When ordered Ga<sub>0.5</sub>Al<sub>0.5</sub>P (P3m1) (under uniaxial strain of +0.8% in the [0001] direction) is calculated with BLYP, the effective mass of electrons is 0.12 m0. We ran PBE0@PBE on Ge<sub>4</sub>SSe<sub>2</sub>Te (Pm) and found that its calculated bandgap energy is 1.65 eV. When BeCd<sub>2</sub>Se<sub>2</sub>Te (P3m1) is calculated with GLLB-SC, the effective mass of electrons is 0.13 m0. We ran SevenNet-0 (machine-learned potential) on YScN<sub>2</sub> (P4/mmm) and found that its arithmetic mean of the Voigt and Reuss shear moduli is 99.91 GPa, its isotropic Young's modulus in the Voigt–Reuss–Hill (VRH) scheme is 254.5 GPa, its C<sub>11</sub> is 321.8 GPa, its C<sub>12</sub> is 121.4 GPa, its C<sub>13</sub> is 121.5 GPa and its C<sub>33</sub> is 314.9 GPa. When Ge<sub>2</sub>BiSbTe<sub>5</sub> (R3m) is calculated with hybrid DFT (HSE06) (remark: doubtful: the step to a band edge, which was taken from another method's bands, may not hold here), the calculated min. direct gap is 0.443 eV. We ran LAK on ZrPt<sub>3</sub>Si<sub>3</sub>Ge (Pm) ((001) plane strained biaxially by +2%) and found that its mean density of states in a window of roughly ±0.2 eV centred on E<sub>F</sub> is 0.348 states/eV per atom. We ran DFT (PBEsol) on CuIn<sub>2</sub>Sn<sub>2</sub> (C2/c) ((100) plane strained biaxially by -1%) and found that its a-axis lattice constant is 6.447 Å, its cell length b is 11.38 Å, its lattice parameter c is 6.158 Å, its mass density is 7.806 g/cc, its mean nearest-neighbour (NN) spacing is 2.695 Å and its minimum first-shell distance around Sn is 2.679 Å. We ran DFT (r2SCAN) on Ti<sub>3</sub>SiO<sub>8</sub> (Pm) and found that its V/N is 15.2 Å³ per atom. When ScTaCl<sub>8</sub> (P2) ((001) plane strained biaxially by +2%) is calculated with PBE+D3(BJ) (remark: without LO-TO splitting), the top zone-centre optical mode is 404 cm⁻¹. We ran r²SCAN+rVV10 on ordered Hf<sub>0.75</sub>Zr<sub>0.25</sub>O<sub>2</sub> (Amm2) and found that its effective mass of electrons is 0.90 m0. When Mo2Pd2NiSi4 (P3m1) is calculated with MS2 (remark: doubtful: it includes the strain energy of another functional's geometry), the formation enthalpy is 0.10 eV atom⁻¹. When SnO2 (P42/mnm) is measured, the highest zone-centre phonon is 776 cm⁻¹ (rutile, single crystal, B2g, Raman). When rutile SnO<sub>2</sub> (P4<sub>2</sub>/mnm) is calculated with MS2 (remark: without LO-TO splitting), the top zone-centre optical mode is 761 cm⁻¹. We ran DFT (PBEsol) on V3Mn3Si2 (Pm) and found that its mean density of states in a window of roughly ±0.2 eV centred on E<sub>F</sub> is 0.852 states/eV per atom. When ordered HgS<sub>0.5</sub>Se<sub>0.5</sub> (P3m1) is calculated with MACE-MPA-0 (machine-learned potential), the V/N is 29.1 Å³ per atom. We ran DFT-LDA on Li<sub>3</sub>In<sub>2</sub>CoO<sub>6</sub> (C2/m) (remark: doubtful) and found that its effective mass of electrons is 2.22 m0. As measured, ZrTiO4 (alloy, Pbcn) at ambient pressure has a band gap of 3.65 eV (diffuse reflectance at room temperature). We ran DFT (PBEsol) on ZrTiO4 (P-4m2) (at 5 GPa) and found that its calculated min. direct gap is 2.442 eV. When Bi<sub>2</sub>Sr<sub>2</sub>CaCu<sub>2</sub>O<sub>8</sub> (I4/mmm) (pressurized to 3 GPa) is calculated with AM05, the mean density of states in a window of roughly ±0.4 eV centred on E<sub>F</sub> is 0.167 states/eV per atom. Experiment gives unstrained La2CoO4 (Cmce) a volume of 13.50 Å³/atom (diffraction). When La<sub>2</sub>CoO<sub>4</sub> (I4/mmm) ((001) plane strained biaxially by +1%) is calculated with DFT (PBEsol), the V/N is 13.0 Å³ per atom. Experiment gives MgSiO3 (Pnma) a shear modulus of 177 GPa (Brillouin scattering). Experiment gives MgSiO3 (phase not stated) a Young's modulus of 90 GPa (ceramic). We ran rigid-ion Morse (force field) on LiNbO3-type MgSiO<sub>3</sub> and found that its arithmetic mean of the Voigt and Reuss shear moduli is 93.37 GPa, its isotropic Young's modulus in the Voigt–Reuss–Hill (VRH) scheme is 243.7 GPa, its C<sub>11</sub> is 423.4 GPa, its C<sub>12</sub> is 174.9 GPa, its C<sub>13</sub> is 97.76 GPa and its C<sub>33</sub> is 323.8 GPa. When a 2D slab of ordered Ge<sub>0.5</sub>Sn<sub>0.5</sub>Se<sub>2</sub> (in the unit cell of ZrSnSe<sub>4</sub>) is calculated with DFT (PBE), the E<sub>vac</sub> − E<sub>VBM</sub> is 5.95 eV. We ran DFT (PBEsol) on a 2D slab of VO<sub>2</sub> (in the unit cell of NbO<sub>2</sub>) and found that its work function Φ is 7.60 eV. When unstrained ZrPdSn (AgAsMg type, F-43m) is measured, the density is 8.32 g/cm³ (powder, X-ray density). When unstrained ZrPdSn (F-43m) is measured, a = 6.321 Å (diffraction). When half-Heusler ZrPdSn ((111) plane strained biaxially by +0.75%) is calculated with DFT (PBE), the a-axis lattice constant is 6.411 Å, the mass density is 7.975 g/cc, the mean nearest-neighbour (NN) spacing is 2.759 Å, the minimum first-shell distance around Sn is 2.763 Å, the longest Sn–X distance (X = first-shell neighbor) is 2.781 Å and the ε<sub>zz</sub> (z normal to the (111) plane) is -0.558 %. In the lab, Ho3NiGe2 (Pnma) shows a = 11.299, b = 4.153, c = 11.147 Å (polycrystal, 298 K, powder X-ray diffraction, on the paper's own axes). When Ho<sub>3</sub>NiGe<sub>2</sub> (Pnma) is calculated with DFT (PBE), the a-axis lattice constant is 11.31 Å, the cell length b is 4.147 Å and the lattice parameter c is 11.23 Å. When CdZnSn<sub>4</sub>O<sub>10</sub> (Amm2) ((010) plane strained biaxially by +1%) is calculated with MACE-MPA-0 (machine-learned potential), the V/N is 14.2 Å³ per atom.